Simulation summary

When orthorhombic In₂LaPt [#63] is calculated with r2SCAN+SOC, the theoretical band gap is 0.00 eV.
When Hf3Ru4Zn [R-3m] is calculated with HSE06, the density of states within about 0.2 eV of the Fermi level is 0.379 states/eV per atom.
When monoclinic ordered PbSn₃Se₃.₅S₀.₅ [#8] (+1% equibiaxial strain in (010)) is calculated with r2SCAN+rVV10, the lattice constant a is 12.81 Å, the lattice constant b is 8.419 Å, the lattice constant c is 8.710 Å, the density is 6.496 g/cm³, the mean distance to the nearest neighbour is 2.725 Å and the shortest distance from Se to its first shell of neighbours is 2.686 Å.
When rhombohedral In₂SSe₂ [#160] is calculated with HSE12s, the theoretical smallest direct gap is 1.226 eV.
As measured, Ga2S3 (monoclinic, Cc) has a band gap of 3.05 eV (single crystal, 300 K, thermoreflectance). When rhombohedral Ga₂S₃ [#167] is calculated with r2SCAN-L, the theoretical smallest direct gap is 0.994 eV.
When eta-UO₃ (shear strain of +1.8% between the [100] and [010] directions) is calculated with r²SCAN, the static dielectric constant is 24.2.
We ran r²SCAN on tetragonal ordered Hf₀.₈Zr₀.₂Mn [#123] (ferromagnetic) and found that its theoretical band gap is 0.00 eV.
We ran AM05 on hexagonal YOs₃B₂ [#191] and found that its density of states within about 0.2 eV of the Fermi level is 0.540 states/eV per atom.
When trigonal Ni₂Ag₂In₅Bi [#156] is calculated with r²SCAN, the lattice constant a is 4.536 Å, the lattice constant c is 11.87 Å, the density is 8.759 g/cm³ and the mean distance to the nearest neighbour is 2.764 Å.
Experiment gives unstrained Mn2V2O7 (alpha, triclinic, P-1) an ordered moment of 5.19 μB (single crystal, for Mn, 4 K, single-crystal neutron diffraction refinement). We ran MN15 on β-Mn₂V₂O₇ [#12] (-0.8% equibiaxial strain in (001)) and found that its largest spin moment on one atom is 4.560 μB, its energy relative to the unstrained cell is 0.680 meV/atom and its mean in-plane stress, positive in tension is -0.825 GPa.
When rhombohedral Co₃Ni₂AgIn₂ [#160] (same cell size and shape as Pd₃Ni₂AgIn₂) is calculated with HSE06, the net magnetic moment is 0.94 μB per atom.
When Au8Zn2Ga [C2/m] is calculated with PET-MAD-S 1.6 (machine-learned potential), the bulk modulus is 102 GPa.
When hexagonal MoMnNi₆ [#187] is calculated with HSE06 (remark: doubtful: the cell isn't fully relaxed), the volume is 12.0 Å³ per atom.
We ran PBEsol on rhombohedral ordered Mg₀.₅Zn₀.₅S₀.₅Se₀.₅ [#160] and found that its theoretical band gap is 1.87 eV.
We ran HSE06+D3(BJ) on monoclinic C₄H₉N₇ [#11] (at p = 4 GPa) and found that its theoretical band gap is 6.17 eV.
When AuZn2Sn [P4/mmm] is calculated with PBEsol, the volume is 18.2 Å³ per atom.
We ran r²SCAN on MnPd5As [P4/mmm] (-2% biaxial strain in the (001) plane) (remark: not the ground state) and found that its net magnetic moment is 0.00 μB per atom.
We ran PBEsol on tetragonal Fe₄MnPdPt₄Ni₂ [#99] and found that its formation energy is -0.11 eV per atom.
When tetragonal Mn₂Al [#139] (-1% equibiaxial strain in (110)) is calculated with PBEsol+DMFT, the largest lasting moment of a d shell in the paramagnet is 0.336 μB, the largest instantaneous moment of a d shell is 1.990 μB and the mass enhancement of the quasiparticles is 1.462.
When Fe2Ni2OsIr7 [Cmm2] is calculated with LDA, the density of states within about 0.4 eV of the Fermi level is 1.133 states/eV per atom, the spin polarisation near the Fermi level is 0.71 % and the largest spin moment on one atom is 2.322 μB.
We ran r2SCAN+D3(BJ) on trigonal TiWS₂Se₂ [#164] and found that its volume is 19.8 Å³ per atom.
We ran HSE06 on Cd7S3Te4 [R3m] and found that its theoretical smallest direct gap is 0.844 eV.
When cubic ordered ScTe₀.₇₅Se₀.₂₅ [#221] (Imma-ordered, unlike-pair fraction 50%) is calculated with PBEsol, the volume is 23.3 Å³ per atom.
We ran PET-OMat-S (machine-learned potential) on rhombohedral ordered In₀.₆Al₀.₄P₀.₆As₀.₄ [#160] (at p = 1 GPa) and found that its volume is 24.8 Å³ per atom.
When tetragonal Ti₂Rh₄Ni₂B [#139] is calculated with PBEsol, the volume is 12.4 Å³ per atom.
We ran PET-OMat-S (machine-learned potential) on rhombohedral B₃Al₅As₃Sb₅ [#160] and found that its lowest optical phonon at the zone centre (negative if imaginary) is 26.33 cm⁻¹.
We ran PBEsol on Mg2HfBiO6 [R3] (-2.4% biaxial strain in the (0001) plane) and found that its density of states within about 0.2 eV of the Fermi level is 0.476 states/eV per atom, its energy relative to the unstrained cell is 13.43 meV/atom and its mean in-plane stress, positive in tension is -7.457 GPa.
When orthorhombic Y₄Al₅Zn [#38] (-0.5% [100] uniaxial strain) is calculated with r²SCAN, the longest distance from Al to its first shell of neighbours is 2.644 Å and the mean transverse strain is 0.170 %.
When orthorhombic MnCoB₂ [#26] (at p = 6 GPa) is calculated with LDA (remark: doubtful), the volume is 7.4 Å³ per atom.
We ran PBEsol on rhombohedral Ca₃SiN₃ [#148] (same cell size and shape as Sr₃SiN₃) and found that its mean electron effective mass is 0.78 electron masses.
We ran PBEsol on InAlPSb [Pmmm] and found that its density is 5.880 g/cm³, its mean distance to the nearest neighbour is 2.926 Å, its lattice constant a is 3.602 Å, its lattice constant b is 4.613 Å, its lattice constant c is 5.006 Å and its mean distance from the Al site to its 14 nearest neighbours is 3.204 Å.
We ran DD-RSH-CAM on orthorhombic C₆H₁₃ClN₂ [#36] (at p = 1 GPa) and found that its theoretical smallest direct gap is 8.390 eV.